PET-OMAD-S (machine-learned potential) predicts that ordered SnGe1.5Si0.5N4 (space group Cm, no. 8) (+1.2% [001] uniaxial strain) has a cell volume per atom of 11 A^3/atom. r2SCAN meta-GGA gives WP (tungsten phosphide) (space group P-6m2, no. 187) a cell volume per atom of 15 A^3/atom. Experiment gives WP (Pnma) a volume of 14.39 Å³/atom (diffraction). PET-OMat-S (machine-learned potential) predicts that Ni4CoSi10 (space group Immm, no. 71) (biaxially strained by -1% in the (010) plane) has a cell volume per atom of 13 A^3/atom. DFT (PBE) predicts that cotunnite-type calcium hydride (space group Pnma, no. 62) has a cell volume per atom of 12 A^3/atom. As measured, it has a volume of 12.25 Å³/atom (150 K, diffraction). DFT (PBEsol) gives NiCo4Fe5 (space group Cmmm, no. 65) (biaxially strained by +2.4% in the (001) plane) a cell volume per atom of 11 A^3/atom. DFT (PBE) gives WMo2Ni2 (space group C2/m) (+2% uniaxial strain along [100]) a cell volume per atom of 14 A^3/atom. DFT (PBE) gives Pd5B (space group I4/mmm) a cell volume per atom of 14 A^3/atom. SevenNet-l3i5 (machine-learned potential) predicts that Fe3RuPtNi (space group P4mm) (remark: not the ground state) has a cell volume per atom of 13 A^3/atom. DFT (PBEsol) gives Sn8AgNi (space group C222, no. 21) a cell volume per atom of 24 A^3/atom. PET-MAD-S 1.6 (machine-learned potential) predicts that In6ZrBa (space group P4/mmm, no. 123) has a cell volume per atom of 26 A^3/atom. SevenNet-l3i5 (machine-learned potential) gives TaRuBa2O6 (space group P4/mmm, no. 123) a cell volume per atom of 14 A^3/atom. PBE+D3(BJ) gives In3GaTeSe3 (space group P3m1) a cell volume per atom of 29 A^3/atom. r2SCAN meta-GGA gives siderite (iron carbonate) (-1.5% [1-100] uniaxial strain) a cell volume per atom of 10 A^3/atom. As measured, unstrained FeCO3 (R-3c) has a volume of 9.77 Å³/atom (diffraction). rev-vdW-DF2 predicts that PdPtTe4 (space group P2/m, no. 10) has a cell volume per atom of 25 A^3/atom. DFT (PBEsol) gives Ca6CN2Te (space group P4/mmm, no. 123) a cell volume per atom of 20 A^3/atom. rigid-ion Morse (force field) predicts that ZrGeSi2O8 (space group C2, no. 5) (biaxially strained by -3% in the (100) plane) has a cell volume per atom of 15 A^3/atom. DFT (PBEsol) gives CoFeAs2 (space group Pmn2_1, no. 31) (biaxially strained by +2.4% in the (001) plane) a cell volume per atom of 13 A^3/atom. DFT (PBEsol) predicts that ScInO3 (space group R3c, no. 161) has a cell volume per atom of 12 A^3/atom. DFT (PBEsol) gives Sn2Sr3O7 (space group Cmcm, no. 63) a cell volume per atom of 14 A^3/atom. Experiment gives it a volume of 14.12 Å³/atom (diffraction). PBE+D3(BJ) gives MoVS4 (space group P-3m1) (-0.5% uniaxial strain along [1-100]) a cell volume per atom of 17 A^3/atom. PET-OMat-S (machine-learned potential) gives TiNb3CN3 (space group P4/mmm) a cell volume per atom of 11 A^3/atom. DFT (PBEsol) predicts that InBAl2P4 (space group P3m1, no. 156) has a cell volume per atom of 19 A^3/atom. r2SCAN meta-GGA predicts that CSi3 (space group P3m1) (-1.2% biaxial strain in the (0001) plane) has a cell volume per atom of 14 A^3/atom. rigid-ion Morse (force field) predicts that Sn2TiO6 (space group C2, no. 5) has a cell volume per atom of 13 A^3/atom. SevenNet-0+D3(BJ) (machine-learned potential) gives Pb2ZrGeO6 (space group I4mm) (Amm2 order with 100% unlike pairs) a cell volume per atom of 13 A^3/atom. rigid-ion Morse (force field) gives ZrTiO4 (space group Pmma) (-0.75% uniaxial strain along [010]) a cell volume per atom of 13 A^3/atom. WC gives ordered Sc0.75In0.25N (space group Pm-3m, no. 221) (biaxially strained by -2.4% in the (001) plane) a cell volume per atom of 11 A^3/atom. DFT (PBE) predicts that NbNiSi4 (space group F222) has a cell volume per atom of 14 A^3/atom. DFT (PBEsol) gives AlLa2As3 (space group P-6m2, no. 187) (at a pressure of 2 GPa) a cell volume per atom of 25 A^3/atom. r2SCAN meta-GGA gives K2NiF4-type ZrSr2O4 (biaxially strained by -4.5% in the (001) plane) a cell volume per atom of 15 A^3/atom. DFT-LDA gives alpha-molybdenum disilicide a cell volume per atom of 13 A^3/atom. In the lab, it shows a volume of 13.42 Å³/atom (diffraction). DFT (PBE) gives Si2CGe (space group Pm, no. 6) (biaxially strained by -1.5% in the (001) plane) a cell volume per atom of 15 A^3/atom.